{"formula": "cubic Sc2PdAg(1 1 0) slab", "sg": "Fm-3m, cubic", "case": "film 4.7 angstroms in thickness", "xc": "vdW-DF3-opt2", "calculated Eg [eV]": 0.00}
{"formula": "monoclinic BaCa3Au2O4Cl2", "sg": "Pm, monoclinic", "xc": "DFT (PBEsol)", "remark": "doubtful", "CBM effective mass [mₑ]": 0.68}
{"formula": "tetragonal zirconium monotelluride", "sg": "P4/nmm, tetragonal", "case": "freestanding sheet, 1 ML", "xc": "sX-LDA", "calculated Eg [eV]": 0.00}
{"formula": "GeBiTe3", "sg": "P-1", "case": "As substituting for Ge, 1 in 6", "xc": "hybrid DFT (HSE06)", "calculated energy gap between occupied and unoccupied states [eV]": 0.000}
{"formula": "Nb5IrRh4", "sg": "P4/mmm", "case": "(110) surface, 6.0 Å film", "xc": "DFT (PBEsol)", "calculated Eg [eV]": 0.00}
{"formula": "Ga3BP4", "sg": "Amm2", "case": "neutral P interstitial, 32-atom cell", "xc": "DFT (LDA)", "calculated energy gap between occupied and unoccupied states [eV]": 0.000}
{"formula": "trigonal MgRh3In2", "sg": "P-3m1, trigonal", "xc": "HISS", "calculated Eg [eV]": 0.00}
{"formula": "hexagonal Ti4AuAsN2(11-20) slab", "sg": "P-6m2, hexagonal", "case": "film 6.1 angstroms in thickness", "xc": "hybrid DFT (HSE06)", "work function [eV]": 3.58}
{"formula": "tetragonal Ga6Sn", "sg": "P4/nbm, tetragonal", "xc": "hybrid DFT (HSE06)", "near-Fermi-level density of states (DOS, window half-width ≈ 0.4 eV) [states/eV per atom]": 0.326}
{"formula": "orthorhombic MgZnGeO4", "sg": "Imma, orthorhombic", "xc": "DFT (LDA)", "CBM effective mass [mₑ]": 0.27}
{"formula": "Ir2CoAl", "sg": "P3m1", "xc": "DFT (LDA)", "net magnetization [μ_B/atom]": 0.14}
{"formula": "cubic CsCdCl3", "sg": "Pm-3m", "case": "neutral Cl vacancy, 35-atom cell", "xc": "hybrid DFT (HSE06)", "calculated largest energy gap near the Fermi level [eV]": 3.003, "calculated energy gap between occupied and unoccupied states [eV]": 0.000, "experiment": "undoped CsCdCl3 (P63/mmc): optical gap 4.75 eV (optical absorption)"}
{"formula": "orthorhombic Pd8InGa2", "sg": "Immm, orthorhombic", "xc": "mBEEF", "near-Fermi-level density of states (DOS, window half-width ≈ 0.4 eV) [states/eV per atom]": 0.418}
{"formula": "Fe6Co", "case": "(11-20)-oriented film, t_film ≈ 10 Å, surface ∥ parent {321}_cubic, outermost Fe → Al", "xc": "DFT (PBEsol)", "work function [eV]": 4.45}
{"formula": "Ti4As3", "sg": "I-43d", "xc": "DFT (r2SCAN)", "a-axis length [angstrom]": 7.663}
{"formula": "Cs4PtO4", "sg": "I4/m", "case": "F substituting for O, 1 in 16", "xc": "DFT (PBEsol)", "substitutional energy [eV]": -1.99}
{"formula": "trigonal Hg2Zn2SeTe3(11-20) slab", "sg": "P3m1, trigonal", "case": "film 6.6 angstroms in thickness", "xc": "WC", "ionisation energy [eV]": 5.40}
{"formula": "triclinic Pd2Cu13", "sg": "P-1, triclinic", "case": "Pt-on-Pd substitution (PtPd), site fraction 1/4", "xc": "hybrid DFT (HSE06)", "near-Fermi-level density of states (DOS, window half-width ≈ 0.4 eV) [states/eV per atom]": 0.238}
{"formula": "hexagonal Nb4AlSiC2", "sg": "P-6m2, hexagonal", "case": "Ge-on-Si substitution (GeSi), site fraction 1/4", "xc": "r2SCAN+SOC", "substitutional energy [eV]": 0.13}
{"formula": "cubic GdNi7O12", "sg": "Im-3, cubic", "case": "Ge-on-Ni substitution (GeNi) (6-fold site), site fraction 1/14", "xc": "DFT (r2SCAN)", "near-Fermi-level density of states (DOS, window half-width ≈ 0.4 eV) [states/eV per atom]": 0.346, "spin polarisation near the Fermi level [%]": -13.65, "total spin moment per cell [μ_B]": 26.94, "maximum atom-resolved spin moment [μ_B]": 6.753}
{"formula": "trigonal SnHgS2(11-20) slab", "sg": "P-3m1, trigonal", "case": "film 7.3 angstroms in thickness", "xc": "rev-vdW-DF2", "E_vac − E_CBM [eV]": 4.36}
{"formula": "MAX-phase Ta2GaC", "case": "Lu-on-Ta substitution (LuTa), site fraction 1/16", "xc": "optPBE-vdW", "substitutional energy [eV]": -0.23}
{"formula": "Hf2PtAu", "case": "(001)-oriented film, about 13 Å thick, orientation given in the ordered crystal's axes, with zirconium in place of the outermost hafnium", "xc": "DFT (PBEsol)", "work function [eV]": 3.09}
{"formula": "monoclinic Pd2AsSe(0 0 1) slab", "sg": "P21/c, monoclinic", "case": "film 5.7 angstroms in thickness", "xc": "DFT (r2SCAN)", "mean nearest-neighbour (NN) spacing [angstrom]": 2.457, "film thickness t from the outermost nuclear positions [angstrom]": 5.853, "shortest interatomic contact [angstrom]": 2.416}
{"formula": "tetragonal CuCd2GaTe4", "sg": "I-42m, tetragonal", "case": "Al-on-Cd substitution (AlCd), site fraction 1/8", "xc": "DFT (r2SCAN)", "substitutional energy [eV]": 0.82}
{"formula": "monoclinic Pd5Ni7(1 0 0) slab", "sg": "C2/m, monoclinic", "case": "film 11.7 angstroms in thickness", "xc": "DFT (r2SCAN)", "work function [eV]": 4.72}
{"formula": "monoclinic TaW2MoS8", "sg": "Cm, monoclinic", "case": "neutral Mo-on-W antisite (MoW) (site 2 of 2), pure-element reservoirs, 24-atom supercell", "xc": "rVV10", "remark": "doubtful: it relaxed to a cell whose proportions differ from the given one's by over 8%", "formation energy [eV]": -0.20}
{"formula": "trigonal Sc3GaAl2N6", "sg": "P-3m1, trigonal", "case": "neutral vacancy on the Sc sublattice (VSc) (site 2 of 2), pure-element reservoirs, 48-atom supercell", "xc": "DFT (LDA)", "remark": "doubtful: it includes the strain energy of another functional's geometry", "formation energy [eV]": 9.79}
{"formula": "MgZn2P2", "sg": "P-3m1", "case": "(11-20) surface, 7.8 Å film", "xc": "hybrid DFT (HSE06)", "E_vac − E_CBM [eV]": 3.37}
{"formula": "rhombohedral silver indium diselenide", "sg": "R-3m, rhombohedral", "xc": "DFT (PBEsol)", "near-Fermi-level density of states (DOS, window half-width ≈ 0.4 eV) [states/eV per atom]": 0.362}
{"formula": "tetragonal aluminum monoxycarbide", "sg": "I-42d, tetragonal", "case": "neutral interstitial He (He_i), pure-element reservoirs, 32-atom supercell", "xc": "hybrid DFT (HSE06)", "remark": "doubtful: it includes the strain energy of another functional's geometry", "formation energy [eV]": 2.39}
{"formula": "tetragonal Ti4MoIr3", "sg": "I4/mmm, tetragonal", "xc": "r2SCAN+SOC", "near-Fermi-level density of states (DOS, window half-width ≈ 0.4 eV) [states/eV per atom]": 0.561}